Within HSE, H1 O2 Pm1 (P2_1/m) (remark: 4f levels left out) is found to have a theoretical smallest direct gap of 5.54 eV.

Within r2SCAN+rVV10, Co1 Fr2 Mn1 S4 (Fddd) is found to have a theoretical smallest direct gap of 0.30 eV and a theoretical band gap including spin-orbit coupling of 0.11 eV.

Cl6 Li2 Na1 Np1 (R3) was studied in HSE, where its theoretical smallest direct gap equals 3.87 eV.

Within HSE, Cl4 F1 O2 U2 (Cmmm) is found to have a theoretical smallest direct gap of 1.32 eV.

H1 I1 Te1 U1 (R3m) was studied in HSE, where its theoretical smallest direct gap equals 1.90 eV.

Within HSE, Ag2 Cl6 Cu1 Hg1 (P1) is found to have a theoretical smallest direct gap of 2.16 eV and a theoretical band gap including spin-orbit coupling of 2.02 eV.

Within HSE, Cl4 Re1 S1 Te1 (I-4) is found to have a theoretical smallest direct gap of 3.30 eV, a theoretical band gap including spin-orbit coupling of 3.00 eV and a theoretical minimum direct band gap with spin-orbit coupling of 3.00 eV.

Cs1 Pu1 S1 Se1 (R3m) was studied in HSE, where its theoretical smallest direct gap equals 2.32 eV.

AgMnScCl6 (P-31c) was studied in HSE, where its theoretical smallest direct gap equals 4.11 eV.

C11H17NO6 (P2_1) was studied in HSE, where its theoretical smallest direct gap equals 6.50 eV and its theoretical band gap including spin-orbit coupling equals 6.45 eV.

Within GW (G0W0 from HSE06), β-SnSe is found to have a theoretical smallest direct gap of 0.94 eV, a quasiparticle residue at the top of the valence band of 0.79, a Z factor at the conduction band edge of 0.79, a theoretical band gap including spin-orbit coupling of 0.69 eV and a theoretical minimum direct band gap with spin-orbit coupling of 0.89 eV. In experiments on SnSe (orthorhombic, Pnma), the smallest direct gap is 1.2 eV (300 K) and the band gap is 0.9 eV.

Within r2SCAN+U, Mn1 O3 Sr1 (Pm-3m) is found to have a theoretical smallest direct gap of 0.83 eV. In the lab, Mn1 O3 Sr1 (4H hexagonal perovskite, P63/mmc) shows a band gap of 2.5 eV (film, UV-Vis transmission).

Within r2SCAN+rVV10, Cs3 Pa1 Se4 (Cmmm) is found to have a theoretical smallest direct gap of 1.39 eV and a theoretical band gap including spin-orbit coupling of 1.08 eV.

Within HSE, Be1 Cu1 P1 (P4/nmm) is found to have a theoretical smallest direct gap of 1.62 eV and a theoretical band gap including spin-orbit coupling of 1.26 eV.

Within HSE, Ca3 Cl8 Mn1 (R-3m) is found to have a theoretical smallest direct gap of 5.40 eV.

C16H10N2OS (P-1) was studied in HSE, where its theoretical smallest direct gap equals 2.49 eV and its theoretical band gap including spin-orbit coupling equals 2.49 eV.

Within HSE, Re1 S1 Se1 (P-1) is found to have a theoretical smallest direct gap of 1.64 eV, a theoretical band gap including spin-orbit coupling of 1.47 eV and a theoretical minimum direct band gap with spin-orbit coupling of 1.48 eV. When Re1 S1 Se1 (alloy, P-1) is measured, the optical gap is 1.39 eV (exciton peak in optical absorption).

Within r2SCAN+rVV10, C15H14InNOS (P-1) is found to have a theoretical smallest direct gap of 2.32 eV.

Ba1 Mn3 O14 P4 (P2_1/c) was studied in HSE, where its theoretical smallest direct gap equals 5.38 eV.

Within HSE, H3 O6 P2 Rb1 (P-1) is found to have a theoretical smallest direct gap of 7.43 eV and a theoretical band gap including spin-orbit coupling of 7.33 eV.

Within HSE, Ag1 O2 Rb1 (Cmcm) is found to have a theoretical smallest direct gap of 3.16 eV and a theoretical band gap including spin-orbit coupling of 2.75 eV.

Within HSE, Cu2FeInSe4 (I-42m) is found to have a theoretical smallest direct gap of 1.22 eV.

Ba3ThZr2O9 (P-3m1) was studied in HSE, where its theoretical smallest direct gap equals 5.15 eV, its theoretical band gap including spin-orbit coupling equals 4.81 eV and its theoretical minimum direct band gap with spin-orbit coupling equals 4.94 eV.

Cs2NaLi2I5 (C2/m) was studied in HSE, where its theoretical smallest direct gap equals 4.99 eV, its theoretical band gap including spin-orbit coupling equals 4.68 eV and its theoretical minimum direct band gap with spin-orbit coupling equals 4.68 eV.

Ba1 Cl8 Tl2 U1 (Pmmm) was studied in r2SCAN+rVV10, where its theoretical smallest direct gap equals 0.86 eV and its theoretical band gap including spin-orbit coupling equals 0.62 eV.

Ag1 Ba2 H6 Na1 (Fm-3m) was studied in HSE, where its theoretical smallest direct gap equals 1.84 eV and its theoretical band gap including spin-orbit coupling equals 1.84 eV.

Cl18 Cs2 Eu1 Ta6 (R-3) was studied in r2SCAN+rVV10, where its theoretical smallest direct gap equals 0.22 eV and its theoretical band gap including spin-orbit coupling equals 0.09 eV.

Within HSE, Li1 Ni1 O6 Pt2 (C2/m) is found to have a theoretical smallest direct gap of 2.22 eV and a theoretical band gap including spin-orbit coupling of 1.96 eV.

AuAlCr4S8 (F-43m) was studied in HSE, where its theoretical smallest direct gap equals 2.05 eV and its theoretical band gap including spin-orbit coupling equals 2.02 eV.

Within HSE, B2 Na1 O6 Ra1 Y1 (R-3) is found to have a theoretical smallest direct gap of 5.24 eV, a theoretical band gap including spin-orbit coupling of 5.24 eV and a theoretical minimum direct band gap with spin-orbit coupling of 5.24 eV.

NaLiMn2F6 (R3) was studied in r2SCAN+U, where its theoretical smallest direct gap equals 4.22 eV.

Br1 Cu1 O2 Ra2 (R-3m) was studied in HSE, where its theoretical smallest direct gap equals 3.70 eV, its theoretical band gap including spin-orbit coupling equals 3.47 eV and its theoretical minimum direct band gap with spin-orbit coupling equals 3.67 eV.